Formula & Symmetry & Case & Theory & Remark & Formation energy from the elements [eV/atom] & measured \\
\hline
AlW$_{3}$ & R$\bar{3}$m & - & DFT (PBEsol) & - & 0.18 & - \\
VPt$_{3}$S$_{8}$ & P2/m & - & DFT (PBE) & doubtful: it includes the strain energy of another functional's geometry & -0.39 & - \\
TaNbS$_{8}$ & P422 & - & DFT (PBE) & - & -0.54 & - \\
HfTiN$_{2}$ & P4/mmm & - & DFT (PBEsol) & - & -1.94 & - \\
NdIrGe$_{3}$ & I4mm & - & DFT (PBEsol) & - & -0.72 & - \\
TiMnGa$_{2}$ & Cmmm & - & DFT (PBE) & doubtful: it includes the strain energy of another functional's geometry & -0.26 & - \\
TiSnSe$_{2}$Te$_{2}$ & - & 2D slab & rVV10 & doubtful: it includes the strain energy of another functional's geometry & -0.37 & - \\
Ba$_{2}$TiSnO$_{6}$ & Pmm2 & - & optB86b-vdW & - & -2.94 & - \\
rhombohedral KNbO3 & R3m & - & DFT (PBEsol) & - & -2.59 & KNbO3 (orthorhombic perovskite, Amm2): formation enthalpy -1336 kJ/mol (powder, 298 K, oxide melt solution calorimetry with thermochemical cycle) \\
Cd$_{2}$SeTe & R3m & - & PBE+D3(BJ) & doubtful: it includes the strain energy of another functional's geometry & -0.43 & - \\
Nb$_{2}$CN & Imm2 & - & PET-OMAD-S (machine-learned potential) & - & -0.92 & - \\
SbTaC2 & P63mc & - & LAK & doubtful: it includes the strain energy of another functional's geometry & 0.54 & - \\